Computed values

Ga2CS (R3m); PBE; V/N: 16.9 Å³/atom
AlGaNP (Pmm2), (001)-plane biaxial strain: -1%; PBE; V/N: 15.6 Å³/atom
Ir2Si (P6_3/mmc), P = 20 GPa; AM05; V/N: 12.7 Å³/atom
ZnPbSe2 (R-3m); PBEsol; V/N: 23.0 Å³/atom
PdPtCo2 (Pmmm), antiferromagnetic order between adjacent (010) planes; PBE; V/N: 13.4 Å³/atom
Zr2SrBaO6 (Cmmm); r2SCAN; V/N: 14.5 Å³/atom
Ti3Bi4O12 (C2/m); PBE; V/N: 13.4 Å³/atom [measured: Ti3Bi4O12 (Fmmm): volume 12.97 Å³/atom (diffraction)]
La4P2S3 (P-6m2); PBEsol; V/N: 28.4 Å³/atom